DFT results

LDA run on FeSi-type ruthenium monosilicide (remark: without LO-TO splitting) finished: maximum zone-center phonon frequency (no LO-TO splitting) = 451 cm-1
r²SCAN run on IrCuGa2 (P4/mmm), constrained to the IrCuAl2 lattice finished: electronic density of states near the Fermi level (within about 0.2 eV) = 0.316 states/eV per atom, mean magnitude of the group velocity on the Fermi surface = 5.778 10⁵ m/s, polarization-averaged intraband plasma energy = 5.272 eV, Drude ħω_p (ab-plane component) = 4.845 eV, ħω_p,c = 6.037 eV, ρ × λ (directional average) = 13.27 10⁻¹⁶ Ω m²
PBEsol run on TaMo3 (Cmmm) finished: incompressibility = 262 GPa
PBE run on MgCu2-type SrAl2 finished: electronic density of states near the Fermi level (within about 0.2 eV) = 0.492 states/eV per atom
PET-OMat-S (machine-learned potential) run on Si2N (P4_2/mnm) finished: V/N = 21 Å³/atom
PBEsol run on In5Sn (R32) finished: polarization-averaged intraband plasma energy = 9.006 eV, Drude ħω_p (ab-plane component) = 9.266 eV, ħω_p,c = 8.463 eV, ρ × λ (directional average) = 8.083 10⁻¹⁶ Ω m², in-plane ρ_0 × λ (⊥ c) = 7.823 10⁻¹⁶ Ω m², ρλ along the c-axis = 8.658 10⁻¹⁶ Ω m²
r²SCAN run on Al3PAs2 (P3m1), -1% biaxial strain in the (10-10) plane finished: electron band mass = 0.32 m0
PET-OMAD-S (machine-learned potential) run on perovskite barium stannate, external pressure of 10 GPa finished: incompressibility = 192 GPa; vs experiment: BaSnO3 (cubic, Pm-3m) at ambient pressure: bulk modulus = 145.87 GPa (ceramic, 298 K, about 95% dense, derived from measured E and G)
r²SCAN run on rock-salt ScS (Fm-3m), +2.4% uniaxial strain along [001] (remark: doubtful) finished: bulk resistivity at room temperature = 55 μΩ·cm; vs experiment: unstrained ScS (Fm-3m): resistivity = 20 μΩ cm (300 K)
PET-OMat-S (machine-learned potential) run on lanthanum hexaboride (Pm-3m) finished: V/N = 10 Å³/atom; vs experiment: volume = 10.26 Å³/atom (diffraction)
GFN1-xTB (tight binding) run on BN (F-43m), -3% uniaxial strain along [110] finished: computed electronic band gap = 9.4 eV; vs experiment: unstrained BN (cubic, F-43m): band gap = 6.4 eV
PBEsol run on hexagonal lanthanum bromide finished: V/N = 30 Å³/atom; vs experiment: volume = 30.98 Å³/atom (diffraction)
PBEsol run on TiAgAl2 (P-6m2) finished: ρ × λ (directional average) = 17.12 10⁻¹⁶ Ω m², in-plane ρ_0 × λ (⊥ c) = 13.02 10⁻¹⁶ Ω m², ρλ along the c-axis = 46.13 10⁻¹⁶ Ω m², ν (Hill average) = 0.264, longitudinal sound velocity v_l (polycrystalline) = 6.089 km s⁻¹, polycrystalline transverse sound velocity = 3.450 km s⁻¹
PBEsol run on BaCdF4 (P4/mmm) finished: calculated density = 5.648 g/cm^3, mean nearest-neighbor separation = 2.436 angstrom, mean interatomic distance between cadmium and its 8 nearest neighbouring atoms = 2.405 angstrom, mean interatomic distance between barium and its 8 nearest neighbouring atoms = 2.595 angstrom
PBEsol run on HgInO2 (P6_3/mmc) finished: V/N = 16 Å³/atom
r²SCAN run on ZrTa2C3 (P-3m1) finished: electronic density of states near the Fermi level (within about 0.2 eV) = 0.270 states/eV per atom
PBEsol run on BeZnS2 (P3m1), (0001) in-plane biaxial strain of +3% finished: polycrystalline shear modulus in the Voigt-Reuss-Hill approximation = 41.61 GPa, E_VRH = 104.7 GPa, elastic stiffness c11 = 120.8 GPa, elastic stiffness c12 = 43.58 GPa, elastic stiffness c13 = 38.03 GPa
PBEsol run on AlBP2 (P3m1), (11-20) in-plane biaxial strain of -1% finished: incompressibility = 115 GPa
PET-OMAD-S (machine-learned potential) run on cubic BAs (F-43m) finished: incompressibility = 134 GPa; vs experiment: bulk modulus = 148 GPa (zinc blende)
AM05 run on KF (Fm-3m), at 5 GPa (remark: without LO-TO splitting) finished: maximum zone-center phonon frequency (no LO-TO splitting) = 235 cm-1; vs experiment: KF (Fm-3m) at ambient pressure: highest zone-centre phonon = 185.8 cm⁻¹
PBEsol run on WVSi4 (P4/mmm) finished: calculated density = 7.417 g/cm^3, mean nearest-neighbor separation = 2.541 angstrom, a-axis length = 3.159 angstrom, lattice parameter c = 7.786 angstrom, average nearest-neighbor distance at the 10-coordinate V site = 2.557 angstrom
PET-OMat-S (machine-learned potential) run on B2NP (Pmc2_1) finished: polycrystalline shear modulus in the Voigt-Reuss-Hill approximation = 212.2 GPa, E_VRH = 483.1 GPa, ν (Hill average) = 0.138, empirical Vickers hardness estimate = 32.04 GPa, longitudinal sound velocity v_l (polycrystalline) = 12.61 km s⁻¹, polycrystalline transverse sound velocity = 8.168 km s⁻¹
PBE run on ordered Mg0.5Zn0.5Se (R-3m) finished: electron band mass = 0.22 m0
PBEsol run on ordered Mg0.5Zn0.5O (P3m1), (0001) in-plane biaxial strain of -1% finished: elastic stiffness c33 = 192.9 GPa, elastic stiffness c44 = 39.34 GPa, ΔE vs. the undeformed cell = 1.729 meV per atom, mean biaxial stress (tension positive) = -2.025 GPa, ν (Hill average) = 0.362, longitudinal sound velocity v_l (polycrystalline) = 6.718 km s⁻¹
PET-OMAD-S (machine-learned potential) run on In2NP (P3m1) finished: formation energy per atom = 0.1 eV/atom
PBEsol run on 3C-gallium phosphide finished: electron band mass = 0.31 m0; vs experiment: electron mass = 0.35 m_e (zincblende, X minimum)
PBE run on fcc iridium finished: electronic density of states near the Fermi level (within about 0.4 eV) = 0.989 states/eV per atom
PET-OMAD-S (machine-learned potential) run on GaAl2P2As (I-4m2) finished: elastic stiffness c44 = 52.34 GPa, ν (Hill average) = 0.274, empirical Vickers hardness estimate = 6.104 GPa, longitudinal sound velocity v_l (polycrystalline) = 6.173 km s⁻¹, polycrystalline transverse sound velocity = 3.442 km s⁻¹, θ_D from the mean sound velocity = 412.7 K
PBEsol run on delta-titanium hydride (Fm-3m), external pressure of 4.5 GPa finished: wavenumber of the lowest-lying optical phonon at the Brillouin zone centre (negative if imaginary) = 1206 cm-1
PBEsol run on TiWAlC (P6_3mc) finished: elastic stiffness c33 = 333.1 GPa, elastic stiffness c44 = 149.9 GPa, ν (Hill average) = 0.211, longitudinal sound velocity v_l (polycrystalline) = 6.551 km s⁻¹, polycrystalline transverse sound velocity = 3.964 km s⁻¹, θ_D from the mean sound velocity = 552.6 K
LDA run on CuAl3 (Cmmm) finished: electronic density of states near the Fermi level (within about 0.2 eV) = 0.346 states/eV per atom, mean magnitude of the group velocity on the Fermi surface = 10.45 10⁵ m/s
LDA run on AlBN2 (R3m) finished: directionally averaged hole effective mass (harmonic mean) = 0.893 m0